Calculated properties

Crystal & Symmetry & System & Method & Result & experiment \\
\hline
tetragonal SrLa$_4$Pt$_4$(100) slab & I4/m & t$_{film}$ = 19.1 Å & r²SCAN & DOS within ~0.2 eV of E$_F$ 0.625 states/eV per atom & - \\
monoclinic bismuth thiobromide (BiSBr) & P2$_1$/m & nanosheet, 2 ML & HSE06+D3 & calculated E$_{gap}$ 2.3 eV & bulk BiSBr (Pnma): band gap = 1.95 eV (experimental value quoted from Springer Materials) \\
Ga4TeSeS2 & Cm & - & r²SCAN+D3(BJ) & volume 24 Å³/atom & - \\
HfSe & I41md & (100) surface, 10.6 Å film & TASK & ionisation energy 3.8 eV & - \\